DFT results

formula, space group, case, method, result, experiment
MnP-type PdSi, Pnma, "(100) surface, 11.1 Å film", DFT-PBEsol, mean NN distance 2.408 angstrom; slab thickness d between the centres of the outermost atoms 10.03 angstrom; minimum interatomic distance 2.362 angstrom, -
Mo1 Re1 S4, Pmmn, "freestanding sheet, 4 ML", PBE+D3(BJ), DOS within ~0.2 eV of E_F 0.459 states/eV per atom, -
sphalerite zinc selenide, -, -, DFT-PBE, atomic volume 23.6 A^3/atom, volume 22.55 Å³/atom (diffraction)
BP (boron phosphide), -, freestanding sheet, DFT (LDA), ionisation energy 5.27 eV, -